First-principles data

In2AsSb (Pm, No. 6), tin at the antimony position (site 3 of 3), substitution level 1/6
functional: r2SCAN
substitution energy: 0.95 eV

NiSn3 (P63/m, No. 176), (0001) surface, t_film = 7.9 Å
functional: BLYP
work function: 3.76 eV

IrB (P63/mmc, No. 194), aluminum at the boron position, substitution level 1/16
functional: r2SCAN+rVV10
remark: doubtful: it includes the strain energy of another functional's geometry
substitution energy: 0.79 eV

perovskite BaHfS3, (001) surface, t_film = 13.8 Å
functional: HSE06
ionization potential: 6.38 eV

VRuRhZn (F-43m, No. 216), (110) surface, t_film = 6.3 Å
functional: PBEsol
density of states within about 0.2 eV of the Fermi level: 0.884 states/eV per atom

Na3Cu3P2Se8 (P1, No. 1)
functional: PET-OMat-S+D3(BJ) (machine-learned potential)
formation energy: -0.39 eV per atom

NaFeF3 (Pnma, No. 62), (100) surface, t_film = 8.5 Å
functional: PBEsol
largest spin moment on one atom: 3.502 μB

Cu3AsS4 (P-43m), Te substituting for S, 1 in 16
functional: PBEsol
density of states within about 0.4 eV of the Fermi level: 0.417 states/eV per atom

Ca2Mg3Y (P4/mmm, No. 123), indium at the magnesium position (14-fold site), substitution level 1/12
functional: HSE12
density of states within about 0.4 eV of the Fermi level: 0.607 states/eV per atom

Mn4AlC2As (P-6m2, No. 187), (11-20) surface, t_film = 7.3 Å
functional: LDA
net magnetic moment: 0.98 μB per atom

CaCu3Si4O12 (Im-3, No. 204)
functional: B3LYP
volume: 8.5 Å³ per atom

YPt2Pd3 (C2/m, No. 12)
functional: r2SCAN+SOC
density of states within about 0.4 eV of the Fermi level: 0.711 states/eV per atom

HfTi2VSe8 (P2/m, No. 10), ultrathin sheet, thickness 1 layer
functional: r2SCAN+D3(BJ)
calculated band gap: 0.00 eV

ScHCl (R-3m, No. 166), lutetium at the scandium position, substitution level 1/8
functional: r2SCAN+D3(BJ)
lattice constant a: 3.487 Å
lattice constant c: 26.40 Å
mean distance from the doped site to its 4 nearest neighbours: 2.107 Å
change in volume per atom: 1.422 %

TaNi3 (P63/mmc)
functional: r2SCAN
formation energy: -0.32 eV per atom

ScPdCuNi3 (R3m, No. 160)
functional: r2SCAN
volume: 12.8 Å³ per atom

Li3ZnSc8Ni4 (I4/mmm, No. 139)
functional: PET-OMat-S (machine-learned potential)
shear modulus (Hill average): 31.12 GPa
Young's modulus (Hill average): 78.97 GPa
highest zone-centre vibration of the computed cell: 355.3 cm⁻¹
energy of mixing from LiSc2Ni and ZnSc2Ni in the P4/mmm structure: 2.501 meV/atom
Poisson's ratio (Hill average): 0.269
longitudinal speed of sound in a polycrystal: 5.034 km/s

alpha-NbPd3, gold at the palladium position (site 1 of 2), substitution level 1/27
functional: r2SCAN
substitution energy: 0.36 eV

Y3ScAl4 (P4/mmm), (110) surface, 4.9 Å film
functional: HSEsol
remark: doubtful: it includes the strain energy of another functional's geometry
surface energy: 1.26 J/m²

La5Pd2Al (Fmmm, No. 69), indium at the aluminum position, substitution level 1/4
functional: HSE12s
density of states within about 0.4 eV of the Fermi level: 0.961 states/eV per atom

Pt2PdTe4Se2 (Cm, No. 8)
functional: HSE06+D3(BJ)
volume: 21.6 Å³ per atom

In4GaAs5 (I-4m2), (100) surface, 8.5 Å film
functional: HSE06
calculated band gap: 1.45 eV
experimental value: In0.8Ga0.2As (alloy, zinc blende, F-43m): band gap 0.51 eV (film, 300 K, photoluminescence)

WMo3S7Te (Pm, No. 6)
functional: DD-RSH-CAM
calculated widest gap near the Fermi level: 1.033 eV
calculated gap between filled and empty levels: 1.033 eV

Fe13Ge3 (Pm-3m, No. 221), bismuth at the germanium position, substitution level 1/6
functional: r2SCAN+rVV10
remark: doubtful
net spin moment of the cell: 66.14 μB

ZnBr2 (P42/nmc)
functional: r2SCAN+D3(BJ)
lattice constant a: 3.844 Å
lattice constant c: 11.50 Å
experimental value: a = 3.87, c = 11.4 Å (HgI2 type (C13), tetragonal)

AgHg2InTe4 (I-42m, No. 121), lithium at the mercury position, substitution level 1/8
functional: r2SCAN
remark: doubtful
substitution energy: -1.14 eV

Ni2SnAs (Pmmn, No. 59), (001) surface, t_film = 19.5 Å
functional: LDA
work function: 4.60 eV

Cs4IrS4 (C2/m, No. 12)
functional: SevenNet-0 (machine-learned potential)
remark: not the ground state; doubtful: it relaxed to a cell whose proportions differ from the given one's by over 8%
formation energy: -0.83 eV per atom

Zr4IrGa (I422), (100) surface, 6.6 Å film
functional: optB88-vdW
density of states within about 0.2 eV of the Fermi level: 0.996 states/eV per atom

Hf4SSe6Te (Cm, No. 8), neutral tellurium-on-selenium antisite (site 4 of 6), 36-atom supercell, referenced to the pure elements
functional: rVV10
formation energy: 0.83 eV

Sc5TiIn6 (Immm, No. 71), (001) surface, t_film = 6.6 Å
functional: HSE06
remark: doubtful: it includes the strain energy of another functional's geometry
surface energy: 1.09 J/m²

Ti3NbS8 (P-3m1, No. 164)
functional: optPBE-vdW
formation energy: -1.41 eV per atom